Simulation summary

Formula	Space group	Case	Functional	Remark	Result	experiment
4H-ZnS	P63mc	(11-20) surface, 9.5 Å film	PBEsol	-	mean distance to the nearest neighbour 2.275 Å; distance between the film's outermost nuclei 7.881 Å; shortest distance between two atoms 2.233 Å	-
delta-Al3Ni2	P-3m1	(0001) surface, 14.7 Å film	r²SCAN	-	work function 4.43 eV	-
Sn3Ge5	#215	-	PET-MAD-S 1.6 (machine-learned potential)	-	volume 27.5 Å³/atom	-
(010) FeNiB2 surface	#11	4.5 Å thick film	PBEsol	doubtful	mean distance to the nearest neighbour 1.923 Å; distance between the film's outermost nuclei 2.912 Å; shortest distance between two atoms 1.769 Å	-
B2NP	#160	-	rSCAN	-	calculated band gap 0.59 eV	-
WMoS3Se	#156	Sb on the Mo site, substitution level 1/4	PET-OMat-S (machine-learned potential)	doubtful: it includes the strain energy of another functional's geometry	substitution energy 5.20 eV	-
In3Al2P4As	#160	-	LDA	-	volume 23.3 Å³/atom	-
(0001) trigonal tellurium surface	-	14.0 Å thick film	HSE06	-	calculated band gap 0.00 eV	bulk Te (P3121): band gap 0.33 eV (298 K)
WAsBr	P63mc	sheet, 1 layer	rev-vdW-DF2	-	calculated band gap 0.80 eV	-
(010) CrB-type ZrNi surface	-	4.9 Å thick film	r²SCAN	-	surface energy 1.63 J/m2	-
Bi2Sb2SeTe5	#6	2D sheet, 2 monolayers	LDA	doubtful	ionization potential 4.99 eV	-
PbAl2SnO6	#146	-	mBJ	-	hole mass (harmonic mean over directions) 1.984 m_e	-
Si2GeSn	P3m1	(11-20) surface, 6.2 Å film, hydrogen-capped	PBE	-	calculated band gap 1.97 eV	-
(001) aluminium nitride surface	#225	6.1 Å thick film	LDA	-	surface energy 1.67 J/m2	-
(110) VPtSi surface	#216	10.2 Å thick film	revPBE	doubtful: it includes the strain energy of another functional's geometry	surface energy 1.51 J/m2	-
Hf4CN3	C2/m	-	PBEsol	-	formation energy -1.79 eV/atom	-
LuNiZnIn	#216	-	PBEsol	-	formation energy -0.37 eV/atom	-
Mo2Se3Te	#156	neutral interstitial H, supercell of 24 atoms	LDA	-	calculated widest gap near the Fermi level 0.354 eV; calculated gap between filled and empty levels 0.000 eV	Mo2Se3Te (alloy, P63/mmc): optical gap 1.42 eV (1 layer, photoluminescence peak)
TaNbO5	P21/m	(010) surface, 7.7 Å film	r²SCAN	-	ionization potential 6.77 eV	-
Li3AgBe4P4	#107	-	PBE	-	volume 13.5 Å³/atom	-
LuSi2TaO8	I-4	-	HSE06@PBE	-	calculated widest gap near the Fermi level 5.357 eV; calculated gap between filled and empty levels 5.357 eV	-
tin(II) oxide	#31	2D sheet, 2 monolayers	r2SCAN+rVV10	-	cleavage energy 0.37 J/m2	-
Ba4TiSn3O12	#229	-	PBE0	doubtful: it includes the strain energy of another functional's geometry	energy of mixing from BaTiO3 and BaSnO3 in the R3m structure 1.295 meV/atom	-
(100) MgHg2 surface	#139	3.9 Å thick film	PBE	doubtful	density of states within about 0.2 eV of the Fermi level 0.411 states/eV per atom	-
RuZrTiN3	P3m1	-	SCAN	-	density of states within about 0.4 eV of the Fermi level 0.343 states/eV per atom	-
HfW	Pm-3m	(110) surface, 11.6 Å film	PBE	-	density of states within about 0.2 eV of the Fermi level 1.366 states/eV per atom	-
GeSSe	Cc	Sb substituting for Se, 12.5% Sb	PBEsol	doubtful	net spin moment of the cell 1 μB; largest spin moment on one atom 0.254 μB	-
(11-20) Ga2AlP3 surface	#156	3.9 Å thick film	WC	-	ionization potential 5.62 eV	-
(11-20) HgCdSeTe surface	#160	9.1 Å thick film	PBE+D3	doubtful: it includes the strain energy of another functional's geometry	surface energy 0.35 J/m2	-
2H-SnS2	P-3m1	sheet, 3 layers	vdW-DF-cx	-	ionization potential 6.71 eV	SnS2 (P-3m1): ionisation energy 6.44 eV (single crystal, 300 K, slight surface contamination, possible band bending, XPS)
PbSnS2	Amm2	(010) surface, 10.3 Å film	PBEsol	-	surface energy 0.44 J/m2	-
LuInAl2O6	#146	-	AM05	-	formation energy -2.77 eV/atom	-